Calculated properties

PW91 run on Ru1 V1 Zr1 [P-62m] (remark: doubtful: it includes the strain energy of another functional's geometry) finished: formation energy from the elements = -0.18 eV/atom
DFT-PBEsol run on ordered Sn0.5Ge0.25Si0.25O2 [Cmmm], Sb on the Sn site, 1 in 4 finished: substitution energy = 1.77 eV
DFT-PBE run on wurtzite BN (10-10) surface, 8.8 Å film (remark: doubtful: it includes the strain energy of another functional's geometry) finished: E_surf = 1.96 J m⁻²
DFT (LDA) run on tetragonal SiS2 finished: calculated lowest direct bandgap = 2.957 eV
PET-OMat-S+D3(BJ) (machine-learned potential) run on wurtzite GaSb (10-10) surface, 15.2 Å film finished: E_surf = 0.59 J m⁻²
r2SCANh run on C1 Hg1 O1 Sn1 (11-20) surface [R3m], 14.5 Å film finished: calculated lowest direct bandgap = 0.818 eV
r2SCAN+rVV10 run on C [C2/m], neutral H interstitial, 36-atom cell, from the pure elements (remark: doubtful: it includes the strain energy of another functional's geometry) finished: defect formation enthalpy ΔHf = 2.83 eV
PBE+rVV10L run on monoclinic MoTe2, 2D sheet, 2 layers finished: work function = 4.49 eV; vs observed: MoTe2 (1T' (monoclinic), P21/m): work function 4.5 eV (film, UPS)